garnet-type Sr$_3$Y$_2$Ge$_3$O$_{12}$, temp. 300 K
functional: r²SCAN
κ$_L$: 4.3 W/(m·K)
lattice thermal conductivity without isotope scattering: 4.3 W/(m·K)
phonon thermal conductivity for a grain size of 100 nm: 2.9 W/(m·K)
lattice thermal diffusivity α$_L$: 1.9 mm²/s
isochoric volumetric heat capacity: 2.28 MJ/(m³ K)
anharmonic phonon linewidth as a percentage of phonon frequency (weighted by heat capacity): 1.5

Ca$_6$Co(CN$_2$)$_2$N$_3$ [P2$_1$2$_1$2], temp. 600 K
functional: r²SCAN
phononic part of the thermal conductivity for heat flow along the crystallographic a axis: 2.1 W/(m·K)
lattice thermal conductivity along the b axis: 1.3 W/(m·K)
κ$_L$ along c: 2.8 W/(m·K)

Sr4Zr3TiO12 [P-1], at 300 K
functional: r²SCAN
κ$_L$: 2.1 W/(m·K)
lattice thermal conductivity without isotope scattering: 2.1 W/(m·K)
phonon thermal conductivity for a grain size of 100 nm: 2.0 W/(m·K)
lattice thermal diffusivity α$_L$: 0.82 mm²/s
anharmonic phonon linewidth as a percentage of phonon frequency (weighted by heat capacity): 5.7

α-Zr(SO$_4$)$_2$, temp. 300 K
functional: r²SCAN
phononic part of the thermal conductivity for heat flow along the crystallographic a axis: 1.4 W/(m·K)
lattice thermal conductivity along the b axis: 1.9 W/(m·K)

low cristobalite (SiO$_2$), temp. 300 K
functional: r²SCAN
phononic part of the thermal conductivity for heat flow along the crystallographic a axis: 7.9 W/(m·K)
lattice thermal conductivity along the b axis: 7.9 W/(m·K)
κ$_L$ along c: 8.6 W/(m·K)
expt.: thermal conductivity = 6.15 W/(m K) (powder, 295 K)

TiGeO$_4$ [P2$_1$/c], temp. 300 K
functional: r²SCAN
phononic part of the thermal conductivity for heat flow along the crystallographic a axis: 5.5 W/(m·K)
lattice thermal conductivity along the b axis: 5.6 W/(m·K)
κ$_L$ along c: 6.6 W/(m·K)

Sr(N$_3$)$_2$ [Fddd], temp. 300 K
functional: r²SCAN
κ$_L$: 2.5 W/(m·K)
lattice thermal conductivity without isotope scattering: 2.5 W/(m·K)
phonon thermal conductivity for a grain size of 100 nm: 2.1 W/(m·K)
lattice thermal diffusivity α$_L$: 1.3 mm²/s
anharmonic phonon linewidth as a percentage of phonon frequency (weighted by heat capacity): 2.7

Na$_3$POS$_3$ [Cmc2$_1$], temp. 300 K
functional: r²SCAN
κ$_L$ along c: 1.6 W/(m·K)

NaHgPO$_4$ [Cmcm], temp. 300 K
functional: r²SCAN
phononic part of the thermal conductivity for heat flow along the crystallographic a axis: 1.8 W/(m·K)
κ$_L$ along c: 7.7 W/(m·K)

SrSO$_4$ [P2$_1$/c], temp. 600 K
functional: r²SCAN
phononic part of the thermal conductivity for heat flow along the crystallographic a axis: 1.4 W/(m·K)
lattice thermal conductivity along the b axis: 1.2 W/(m·K)
κ$_L$ along c: 1.3 W/(m·K)

Sr$_2$RuH$_6$ [Fm$\bar{3}$m], temp. 300 K
functional: r²SCAN
κ$_L$: 12 W/(m·K)
lattice thermal conductivity without isotope scattering: 13 W/(m·K)
phonon thermal conductivity for a grain size of 100 nm: 8.1 W/(m·K)
lattice thermal diffusivity α$_L$: 7.4 mm²/s

KBe$_2$B$_3$O$_7$ [C2/c], temp. 600 K
functional: r²SCAN
phononic part of the thermal conductivity for heat flow along the crystallographic a axis: 3.5 W/(m·K)
lattice thermal conductivity along the b axis: 3.3 W/(m·K)
κ$_L$ along c: 1.8 W/(m·K)

AgFe(SeO$_4$)$_2$ [C2/m], temp. 300 K
functional: r²SCAN+U
lattice thermal conductivity along the b axis: 2.0 W/(m·K)

CuFe$_2$(AsO$_4$)$_2$(OH)$_2$ [P$\bar{1}$], temp. 300 K
functional: r²SCAN+U
κ$_L$: 5.3 W/(m·K)
lattice thermal conductivity without isotope scattering: 5.3 W/(m·K)
lattice thermal diffusivity α$_L$: 2.1 mm²/s
anharmonic phonon linewidth as a percentage of phonon frequency (weighted by heat capacity): 2.1

CuHPO4 [R-3], at 300 K
functional: r²SCAN
phononic part of the thermal conductivity for heat flow along the crystallographic a axis: 2.9 W/(m·K)
lattice thermal conductivity along the b axis: 2.9 W/(m·K)
κ$_L$ along c: 3.6 W/(m·K)

TlCu$_2$O$_2$ [Imma], temp. 300 K
functional: r²SCAN
phononic part of the thermal conductivity for heat flow along the crystallographic a axis: 4.5 W/(m·K)
lattice thermal conductivity along the b axis: 2.4 W/(m·K)
κ$_L$ along c: 2.5 W/(m·K)

thenardite (Na2SO4) [Fddd], at 300 K
functional: r²SCAN
κ$_L$: 2.1 W/(m·K)
lattice thermal conductivity without isotope scattering: 2.2 W/(m·K)
phonon thermal conductivity for a grain size of 100 nm: 1.9 W/(m·K)
lattice thermal diffusivity α$_L$: 0.92 mm²/s
anharmonic phonon linewidth as a percentage of phonon frequency (weighted by heat capacity): 3.9